At the DFT-HSE06 level, HfTiS4 (Cmmm) shows a computed lowest direct band-gap energy E_dir of 0.738 eV.
At the DFT-PBE level, orthorhombic MgSiN₂ shows a computed lowest direct band-gap energy E_dir of 4.405 eV. In the lab, MgSiN2 (Pna21) shows a smallest direct gap of 6.35 eV (film, optical transmittance).
According to DFT-r2SCAN, the (110) face of tetragonal SiTe₂ (#122) (t_film = 20.0 Å) has a computed lowest direct band-gap energy E_dir of 1.206 eV.
At the DFT-HSE06 level, the (100) surface of HfZrSe4 (I-4m2) (7.9 Å film) (remark: doubtful: the cell's symmetry or starting geometry may have kept it from a lower structure) shows a computed lowest direct band-gap energy E_dir of 1.444 eV.
According to PBE0@PBE, the (112̄0) face of rhombohedral ordered Mg₀.₅Zn₀.₅O (#166) (t_film = 4.5 Å) has a computed lowest direct band-gap energy E_dir of 2.697 eV. In the lab, Mg0.5Zn0.5O (alloy, P63mc) shows a band gap of 4.5 eV (film).
At the HSE06@PBE level, the (001) face of B-Ta₂O₅ (t_film = 5.4 Å) shows a computed lowest direct band-gap energy E_dir of 4.564 eV. In experiments on bulk Ta2O5 (Amm2), the band gap is 4.0 eV (powder, diffuse reflectance).
At the DFT-PBEsol level, tetragonal SiO₂ (#141) shows a computed lowest direct band-gap energy E_dir of 6.568 eV. When SiO2 (P42/mnm) is measured, the optical gap is 8.75 eV (single crystal, 290 K, optical absorption threshold).
According to r²SCAN+D3(BJ)-ATM, the (11-20) surface of Hg3Zn2Se2Te3 (R3m) (8.9 Å film) has a computed lowest direct band-gap energy E_dir of 1.173 eV.
According to WC, orthorhombic CsSrBr₃ (#62) has a computed lowest direct band-gap energy E_dir of 4.833 eV.
According to HSE06@PBE, the (100) surface of HfO2 (P42/nmc) (3.6 Å film) has a computed lowest direct band-gap energy E_dir of 5.731 eV. In experiments on bulk HfO2 (monoclinic, P21/c), the smallest direct gap is 5.61 eV (powder, 300 K, diffuse reflectance).
According to PBE0@PBE, a sheet of SnPtS2Se2 (P2/m) (1 layer) has a computed lowest direct band-gap energy E_dir of 2.943 eV.
According to DFT-PBE, a 2D sheet of monoclinic Sn₃S₄Se₂ (#12) (2L) has a computed lowest direct band-gap energy E_dir of 0.874 eV.
According to HSE06@PBE, BAl2As2Sb (Imm2) has a computed lowest direct band-gap energy E_dir of 2.084 eV.
At the PBE0@PBE level, the (010) face of orthorhombic GeSi₅ (#44) (hydrogen-terminated film, 5.8 Å thick) shows a computed lowest direct band-gap energy E_dir of 2.780 eV.
According to HSE06@PBE, a 2D sheet of 14H-CdI₂ (1 monolayer) has a computed lowest direct band-gap energy E_dir of 3.543 eV. Measurements on CdI2 (P63mc) find a smallest direct gap of 3.8 eV (at an unstated temperature, by optical reflectivity, on a single crystal).
At the HSE06@PBE level, BN (P-6m2) shows a computed lowest direct band-gap energy E_dir of 5.856 eV. As measured, BN (hexagonal (layered), P63/mmc) has a smallest direct gap of 6.42 eV (film, 300 K, photocurrent excitation spectroscopy).
At the HSE06@PBE level, the (112̄0) face of trigonal Mg₂AsI (#156) (t_film = 6.2 Å) shows a computed lowest direct band-gap energy E_dir of 1.592 eV.
At the PBE0@PBE level, ZnTe (F-43m) shows a computed lowest direct band-gap energy E_dir of 2.915 eV. In experiments on ZnTe (F-43m), the band gap is 2.25 eV (zinc blende).
According to HSE06@PBE, rhombohedral InAlPAs (#160) has a computed lowest direct band-gap energy E_dir of 1.524 eV.
According to PBE0@PBE, the (100) face of insoluble anhydrite (CaSO₄) (t_film = 10.5 Å) has a computed lowest direct band-gap energy E_dir of 8.355 eV.
At the AM05 level, NaBiS2 (Fdd2) shows a computed lowest direct band-gap energy E_dir of 1.317 eV. Measurements on NaBiS2 (alloy, Fm-3m) find a band gap of 1.4 eV (nanostructure, optical absorption).
According to PBE+D3(BJ), a 2D sheet of rhombohedral Hf₂N₂ClBr (#160) (1 monolayer) has a computed lowest direct band-gap energy E_dir of 2.471 eV.
At the DFT-PBE level, the (112̄0) face of trigonal ordered Mg₀.₅Zn₀.₅Se (#156) (t_film = 6.2 Å) shows a computed lowest direct band-gap energy E_dir of 2.459 eV.
At the DFT-HSE06 level, the (101) surface of rutile TiO2 (P42/mnm) (5.0 Å film) shows a computed lowest direct band-gap energy E_dir of 4.013 eV. In experiments on bulk TiO2 (rutile, P42/mnm), the smallest direct gap is 3.2 eV.
According to HSE06@PBE, the (100) surface of NaN3 (C2/m) (14.8 Å film) has a computed lowest direct band-gap energy E_dir of 5.428 eV.
At the HSE06@PBE level, the (110) face of cubic HfNF (#216) (t_film = 12.7 Å) shows a computed lowest direct band-gap energy E_dir of 4.588 eV.
At the PBE+D3(BJ) level, the (112̄0) face of rhombohedral KO₃Br (#160) (t_film = 9.1 Å) shows a computed lowest direct band-gap energy E_dir of 4.180 eV.
According to DFT-PBE, monoclinic Sc₂InAlN₄ (#12) has a computed lowest direct band-gap energy E_dir of 1.857 eV.
At the HSE06@PBE level, a 2D sheet of tetragonal BiOBr (#129) (2L) shows a computed lowest direct band-gap energy E_dir of 3.579 eV. In the lab, bulk BiOBr (P4/nmm) shows a smallest direct gap of 3.0 eV (293 K, optical absorption).
According to HSE06@PBE, triclinic MoTe₄Br (#2) has a computed lowest direct band-gap energy E_dir of 1.210 eV.
According to r²SCAN+rVV10, monoclinic ZrSn₃S₈ (#10) has a computed lowest direct band-gap energy E_dir of 1.354 eV.
At the DFT-PBE level, the (010) surface of Al6As4SbP (Cm) (18.4 Å film) shows a computed lowest direct band-gap energy E_dir of 1.251 eV.